SevenNet-0 (machine-learned potential) predicts that Mg4As2O9 (P-3, no. 147) (pressure: 8 GPa) has a cell volume per atom of 9.7 Å^3/atom.
DFT (PBEsol) predicts that Na6BiAs (P4/mmm, no. 123) has a cell volume per atom of 24.9 Å^3/atom.
r2SCAN meta-GGA gives La2MnTiS6 (Fm-3m) (remark: doubtful) a cell volume per atom of 21.2 Å^3/atom.
DFT (PBE) predicts that CsCl-type osmium monosilicide has a cell volume per atom of 13.0 Å^3/atom. Measurements on OsSi (P213) find a volume of 13.22 Å³/atom (diffraction).
SevenNet-0 (machine-learned potential) gives GeHf3C3Sn (P3m1) (at 6 GPa) a cell volume per atom of 17.1 Å^3/atom.
r2SCAN meta-GGA gives Sr2ZrRuO6 (I4/m, no. 87) ((001) plane strained biaxially by +3.6%) a cell volume per atom of 13.7 Å^3/atom.
PET-OMat-S (machine-learned potential) gives Ta2Nb3N5 (R-3m, no. 166) (pressure: 10 GPa) a cell volume per atom of 10.6 Å^3/atom.
rev-vdW-DF2 gives PbGe5C2 (P3m1, no. 156) a cell volume per atom of 18.9 Å^3/atom.
DFT (PBEsol) predicts that ZnB4In (Pmmm, no. 47) has a cell volume per atom of 10.0 Å^3/atom.
DFT (PBEsol) gives GaInP2 (P3m1, no. 156) a cell volume per atom of 22.7 Å^3/atom.
DFT (PBE) gives ZrPdSi2 (Pmn2_1, no. 31) a cell volume per atom of 15.9 Å^3/atom.
r2SCAN meta-GGA gives GeC (Pm) (-1% uniaxial strain along [100]) a cell volume per atom of 12.4 Å^3/atom.
PBE+D3(BJ) gives WVS2Se2 (P3m1) (-2% biaxial strain in the (0001) plane) a cell volume per atom of 17.7 Å^3/atom.
MEAM (force field) predicts that Co4Pd (Cmcm, no. 63) (-3% uniaxial deformation along [100]) has a cell volume per atom of 11.8 Å^3/atom.
rev-vdW-DF2 gives W3ReS5Se3 (P3m1) a cell volume per atom of 18.8 Å^3/atom.
DFT (PBE) gives PbCdH4 (P4/mmm, no. 123) a cell volume per atom of 12.7 Å^3/atom.